[WC] TiZrN2 (No. 12): N(E) within ~0.4 eV of E_F = 0.397 states/eV per atom
[HSE] Hf3TaN (Pm-3m): formation energy = -0.7 eV atom⁻¹
[Stillinger-Weber (force field)] Cd5S4Se (No. 160), at 6 GPa: volume per atom = 23 Å³ per atom
[r²SCAN] IrMoGeSi (No. 99): formation energy = -0.1 eV atom⁻¹
[r2SCAN+rVV10] WHf2S3Te3 (No. 156): volume per atom = 25 Å³ per atom
[LAK] Ga2Zr (No. 63) (remark: doubtful: it includes the strain energy of another functional's geometry): formation energy = -0.5 eV atom⁻¹
[r²SCAN] Cu2HgSrAs2 (No. 164): volume per atom = 20 Å³ per atom
[LDA] In2CaB2O7 (No. 155), at 2 GPa: mean high-frequency relative permittivity = 2.910, polarization-averaged long-wavelength refractive index = 1.706, linear birefringence (e-ray index minus o-ray index) = -0.028
[r²SCAN] SrMg4Sc (F-43m), +2.4% uniaxial strain along [110], other dimensions held: N(E) within ~0.2 eV of E_F = 0.759 states/eV per atom, strain energy per atom = 3.415 meV/atom, σ_uniaxial (tensile > 0) = 1.562 GPa
[GGA-PBEsol] barium indium oxide (Ba2In2O5) (No. 46) (remark: without LO-TO splitting): top zone-centre optical mode = 627 cm-1
[HSE06+D3] hafnium(IV) selenide (HfSe2) (No. 166), under biaxial strain of +3% in the (0001) plane (remark: doubtful: two programs disagree under rev-vdW-DF2): theoretical energy gap = 1.4 eV; vs measured: unstrained HfSe2 (P-3m1): band gap 1.31 eV (20 K, transmittance and thermoreflectance)
[r2SCAN+rVV10] Sn2ZrHfS8 (No. 12) (remark: doubtful: it includes the strain energy of another functional's geometry): E_mix (ref. ZrSnS4 and HfSnS4, both P2/m) = 0.235 meV/atom
[LDA] Sn4SiGe3 (No. 160) (remark: without LO-TO splitting): top zone-centre optical mode = 336 cm-1
[GGA-PBEsol] BaSrIrGa (R3m) (remark: doubtful): ħω_p,c = 1.955 eV, ρ × λ parallel to the c axis = 42.79 10⁻¹⁶ Ω m²
[r2SCAN+D3(BJ)] In2BiSbSe4Te2 (Cm): volume per atom = 29 Å³ per atom
[PBE0] NaGeP (No. 160): theoretical energy gap = 1.8 eV
[PET-OMAD-S (machine-learned potential)] AlNbHf2C4 (No. 47) (remark: without LO-TO splitting): top zone-centre optical mode = 733 cm-1
[GGA-PBEsol] monoclinic hafnium molybdate (No. 15), under biaxial strain of -1% in the (001) plane: lowest zone-center optical phonon frequency (negative if imaginary) = 61.54 cm-1
[MN12-SX] PbCs2I4 (No. 12): theoretical min. direct gap = 3.419 eV
[GGA-PBEsol] Ag4TeS7 (No. 1), under biaxial strain of +2.4% in the (001) plane: strain energy per atom = 5.292 meV/atom, mean in-plane normal stress in the tension-positive convention = 1.696 GPa
[LDA] Ag4BrCl3 (No. 38) (remark: doubtful: it includes the strain energy of another functional's geometry): E_mix (ref. AgCl and AgBr, both P42/mnm) = 1.847 meV/atom
[SCAN+rVV10] PbSnMgTe3 (No. 44) (remark: doubtful: the gap is so narrow that the bands may be crossed or inverted): theoretical energy gap = 0.1 eV
[AK13] CaBaC4N4S4 (No. 5): mean high-frequency relative permittivity = 2.866, polarization-averaged long-wavelength refractive index = 1.693
[r²SCAN] Mn2MoSi (No. 225): volume per atom = 12 Å³ per atom
[r²SCAN] CuCs5Sb2 (No. 166): reciprocal of the direction-averaged inverse hole effective mass = 0.936 m_0
[GGA-PBEsol] ZrHf2N (No. 71): volume per atom = 17 Å³ per atom
[GGA-PBEsol] PtPdSi2 (No. 26), at the lattice parameters of CoPtSi2: electrical resistivity at 300 K = 14 uOhm cm
[GGA-PBEsol] stannite-type CCdTS, uniaxially strained by +2.4% along [001], zero transverse strain (remark: without LO-TO splitting): top zone-centre optical mode = 327 cm-1
[HSE] Zn2Cd2SrBa (No. 164) (remark: without LO-TO splitting): top zone-centre optical mode = 124 cm-1
[MACE-MPA-0 (machine-learned potential)] aluminum orthophosphate (AlPO4) (No. 4): volume per atom = 16 Å³ per atom; vs measured: AlPO4 (P3221): volume 12.88 Å³/atom (298 K, diffraction)
[HSE] Pt3Ba (No. 166): lowest zone-center optical phonon frequency (negative if imaginary) = 17.74 cm-1
[HSE] PdK2Cl3Br (No. 38): formation energy = -1.5 eV atom⁻¹